Simulation summary

Bi2GeO5 [Cmc21] by HSE06 with spin-orbit coupling -> HSE06 spin splitting at the conduction band minimum 52 meV, CBM k-linear spin-splitting strength (HSE06+SOC) 0.28 eV Å, Rashba contribution to the spin texture at the conduction band edge (HSE06) 3 %, HSE06 single-axis weight of the spin polarisation at the bottom of the conduction band 68 %, overall uniaxial spin fraction at the conduction band minimum in HSE06 60 %, valley splitting at the valence band maximum (HSE06) 0.000 meV
Ge2As2Te5 [P-3m1, #164] by HSE06 with spin-orbit coupling -> HSE06 spin splitting at the conduction band minimum 0.000 meV, HSE06+SOC band gap 0.23 eV, VBM spin splitting (HSE06) 0.000 meV, linear spin-splitting coefficient at the valence band maximum (HSE06) 0.00 eV Å, CBM k-linear spin-splitting strength (HSE06+SOC) 0.00 eV Å, HSE06+SOC band gap indirectness (E_dir − Eg) 0.02 eV
RbPbAt3 [R3c, #161] by HSE06 with spin-orbit coupling -> HSE06 spin splitting at the conduction band minimum 142 meV, CBM k-linear spin-splitting strength (HSE06+SOC) 2.34 eV Å, Rashba contribution to the spin texture at the conduction band edge (HSE06) 100 %, HSE06 single-axis weight of the spin polarisation at the bottom of the conduction band 50 %, overall uniaxial spin fraction at the conduction band minimum in HSE06 50 %, valley splitting at the valence band maximum (HSE06) 0.000 meV
BiAl2SbP2TeS8 [P1] by HSE06 with spin-orbit coupling -> HSE06 spin splitting at the conduction band minimum 398 meV, valley splitting at the valence band maximum (HSE06) 0.000 meV, HSE06+SOC band gap indirectness (E_dir − Eg) 0.20 eV
Pb3BiAuS5 [Cm] by HSE06 with spin-orbit coupling -> HSE06 spin splitting at the conduction band minimum 259 meV, Rashba contribution to the spin texture at the conduction band edge (HSE06) 49 %, HSE06 single-axis weight of the spin polarisation at the bottom of the conduction band 100 %, overall uniaxial spin fraction at the conduction band minimum in HSE06 91 %, valley splitting at the valence band maximum (HSE06) 0.000 meV, HSE06+SOC band gap indirectness (E_dir − Eg) 0.07 eV
K8Sr4Hg4BiSb3As4 [Pm, #6] by HSE06 with spin-orbit coupling -> HSE06 spin splitting at the conduction band minimum 47 meV, CBM k-linear spin-splitting strength (HSE06+SOC) 1.99 eV Å, Rashba contribution to the spin texture at the conduction band edge (HSE06) 76 %, HSE06 single-axis weight of the spin polarisation at the bottom of the conduction band 93 %, overall uniaxial spin fraction at the conduction band minimum in HSE06 92 %, valley splitting at the valence band maximum (HSE06) 0.000 meV
PbGeTeSe [Cm, #8] by HSE06 with spin-orbit coupling -> HSE06 spin splitting at the conduction band minimum 788 meV, HSE06+SOC band gap 0.31 eV, HSE06 VB-edge uniaxial spin fraction 74 %, VBM spin splitting (HSE06) 101 meV, linear spin-splitting coefficient at the valence band maximum (HSE06) 1.92 eV Å, HSE06+SOC band gap indirectness (E_dir − Eg) 0.50 eV
TlBiO2 [P2/c] by HSE06 with spin-orbit coupling -> HSE06 spin splitting at the conduction band minimum 0.000 meV, HSE06+SOC band gap 1.78 eV, VBM spin splitting (HSE06) 0.000 meV, linear spin-splitting coefficient at the valence band maximum (HSE06) 0.00 eV Å, CBM k-linear spin-splitting strength (HSE06+SOC) 0.00 eV Å, HSE06+SOC band gap indirectness (E_dir − Eg) 0.16 eV
o-hafnium(IV) oxide [Pca21, #29] by HSE06 with spin-orbit coupling -> HSE06 spin splitting at the conduction band minimum 77 meV, HSE06+SOC band gap 6.04 eV, HSE06 VB-edge uniaxial spin fraction 100 %, VBM spin splitting (HSE06) 0.000 meV, linear spin-splitting coefficient at the valence band maximum (HSE06) 0.09 eV Å, HSE06+SOC band gap indirectness (E_dir − Eg) 0.33 eV [measured: HfO2 (phase not stated): band gap = 5.68 eV (approximate value)]
γ-glycine (aminoethanoic acid) by HSE06 with spin-orbit coupling -> HSE06 spin splitting at the conduction band minimum 0.000 meV, HSE06+SOC band gap 6.87 eV, VBM spin splitting (HSE06) 2 meV, CBM k-linear spin-splitting strength (HSE06+SOC) 0.00 eV Å, HSE06+SOC band gap indirectness (E_dir − Eg) 0.08 eV, valley splitting at the valence band maximum (HSE06) 2 meV [measured: optical gap = 4.86 eV (UV-vis transmission)]
AgBiO2 [R-3m, #166] by HSE06 with spin-orbit coupling -> HSE06 spin splitting at the conduction band minimum 0.000 meV, HSE06+SOC band gap 1.46 eV, VBM spin splitting (HSE06) 0.000 meV, linear spin-splitting coefficient at the valence band maximum (HSE06) 0.00 eV Å, CBM k-linear spin-splitting strength (HSE06+SOC) 0.00 eV Å, HSE06+SOC band gap indirectness (E_dir − Eg) 1.41 eV
carbon dioxide-III [Cmce, #64] by HSE06 with spin-orbit coupling -> HSE06 spin splitting at the conduction band minimum 0.000 meV, HSE06+SOC band gap 8.27 eV, VBM spin splitting (HSE06) 0.000 meV, linear spin-splitting coefficient at the valence band maximum (HSE06) 0.00 eV Å, CBM k-linear spin-splitting strength (HSE06+SOC) 0.00 eV Å, HSE06+SOC band gap indirectness (E_dir − Eg) 0.48 eV